{"compound": "GaNbS4", "space_group": "R-3m", "system": "on the lattice of InNbS4", "method": "DFT (PBEsol)", "average nearest-neighbor distance [Å]": 2.559, "average nearest-neighbor distance at the 6-coordinate Ga site [Å]": 2.751}
{"compound": "Si4GeSn3", "space_group": "P2", "system": "+3% uniaxial strain along [010], other dimensions held", "method": "r2SCAN meta-GGA", "average nearest-neighbor distance [Å]": 2.512, "shortest Ge nearest-neighbour distance [Å]": 2.491, "maximum distance from Ge to its first-shell neighbors [Å]": 2.648}
{"compound": "FeNi", "space_group": "P4/mmm", "system": "on the lattice of FePd", "method": "DFT (PBE)", "average nearest-neighbor distance [Å]": 2.687, "average nearest-neighbor distance at the 12-coordinate Ni site [Å]": 2.695}
{"compound": "19H-SiC", "space_group": "#156", "system": "+2.25% (11-20) biaxial strain, out-of-plane dimension fixed", "method": "r2SCAN meta-GGA", "average nearest-neighbor distance [Å]": 1.904, "shortest C nearest-neighbour distance [Å]": 1.903, "maximum distance from C to its first-shell neighbors [Å]": 1.933}
{"compound": "cubic SrNbO3", "expt.": "a = 4.02 Å (cubic perovskite)", "method": "DFT (PBEsol)", "average nearest-neighbor distance [Å]": 2.176, "unit-cell edge length a [Å]": 4.019, "average nearest-neighbor distance at the 6-coordinate Nb site [Å]": 2.009}
{"compound": "AuPb4", "space_group": "Ccce", "system": "+1.5% shear strain between [100] and [001]", "method": "DFT (PBEsol)", "average nearest-neighbor distance [Å]": 2.934, "shortest Pb nearest-neighbour distance [Å]": 2.927, "maximum distance from Pb to its first-shell neighbors [Å]": 3.007}
{"compound": "L12 PdCu3", "space_group": "Pm-3m", "system": "on the lattice of AuCu3", "method": "DFT (PBEsol)", "average nearest-neighbor distance [Å]": 2.627, "average nearest-neighbor distance at the 12-coordinate Pd site [Å]": 2.627}
{"compound": "Pd4FePt3", "space_group": "#139", "system": "at the lattice parameters of Ni4FePt3", "method": "DFT (PBEsol)", "average nearest-neighbor distance [Å]": 2.584, "average nearest-neighbor distance at the 12-coordinate Pd site [Å]": 2.603}
{"compound": "SrCaZrTiO6", "space_group": "#82", "system": "+2% strain along the [100] axis, no transverse cell relaxation", "method": "DFT-LDA", "average nearest-neighbor distance [Å]": 2.065, "shortest Ti nearest-neighbour distance [Å]": 1.938, "maximum distance from Ti to its first-shell neighbors [Å]": 1.957}
{"compound": "PtPd3CuAl3", "space_group": "#99", "system": "-3.6% (100) biaxial strain, out-of-plane dimension fixed", "method": "r2SCAN meta-GGA", "average nearest-neighbor distance [Å]": 2.547, "shortest Pt nearest-neighbour distance [Å]": 2.530, "maximum distance from Pt to its first-shell neighbors [Å]": 3.026}
{"compound": "15R-ZnS", "system": "applied [1-100]–[0001] shear of +2.25%", "method": "DFT (PBEsol)", "average nearest-neighbor distance [Å]": 2.317, "shortest S nearest-neighbour distance [Å]": 2.315, "maximum distance from S to its first-shell neighbors [Å]": 2.326}
{"compound": "CdPb6Se2Te5", "space_group": "R3m", "system": "on the lattice of CdHg6Se2Te5", "method": "DFT (PBE)", "average nearest-neighbor distance [Å]": 2.933, "average nearest-neighbor distance at the 4-coordinate Pb site [Å]": 3.037}